Simulation summary

Calculations on β-Li₃VO₄ with DFT-HSE06 yield a computed energy band gap of 5.74 eV. Measurements on Li3VO4 (Pmn21) find an optical gap of 3.87 eV (single crystal, UV-visible transmission edge).

With DFT-HSE06, we obtain for ZrSn₃O₈ (P2/m) a computed energy band gap of 3.39 eV.